Calculations on GdCoTeO6 in P-31c with r²SCAN+U yield a net magnetic moment of 0.78 μB/atom. With r2SCAN meta-GGA, we obtain for Co4CuGa11 in P2/m a net magnetic moment of 0.10 μB/atom. With r²SCAN+rVV10, we obtain for UZr2S6 in P-31m a net magnetic moment of 0.00 μB/atom. With r2SCAN meta-GGA, we obtain for GdRh4Cd in F-43m a net magnetic moment of 1.16 μB/atom. With r2SCAN meta-GGA, we obtain for Ni15Zn4Sn in P4/mmm a net magnetic moment of 0.31 μB/atom. Calculations on Y4CoIn3 in P4/mmm with r2SCAN meta-GGA yield a net magnetic moment of 0.08 μB/atom. Calculations on Ca6SbSe4 in Cmcm with r²SCAN+rVV10 yield a net magnetic moment of 0.09 μB/atom. With r²SCAN+U+rVV10, we obtain for Rb3K3CrCl8 in C2/m a net magnetic moment of 0.27 μB/atom. With r²SCAN+U, we obtain for BaCaCoF6 in P-31c a net magnetic moment of 0.33 μB/atom. With r²SCAN+U, we obtain for monoclinic tungsten dioxide a net magnetic moment of 0.00 μB/atom. With r²SCAN+U, we obtain for BaMn(PO4)2 in C2/m a net magnetic moment of 0.00 μB/atom. With r2SCAN meta-GGA, we obtain for Cs2KAgF6 in Fm-3m a net magnetic moment of 0.00 μB/atom. With r2SCAN meta-GGA, we obtain for Ti3Rh2Sn3 in P-62m a net magnetic moment of 0.07 μB/atom. Calculations on MnCo3 in I4/mmm with r2SCAN meta-GGA yield a net magnetic moment of 2.27 μB/atom. Experiment gives Co0.75Mn0.25 (alloy, Fm-3m) a saturation moment per atom of 0.5 μB (magnetisation). With r²SCAN+rVV10, we obtain for La4PtBr5 in P-1 a net magnetic moment of 0.00 μB/atom. With r2SCAN meta-GGA, we obtain for ZrTiCuAu in P4mm a net magnetic moment of 0.00 μB/atom.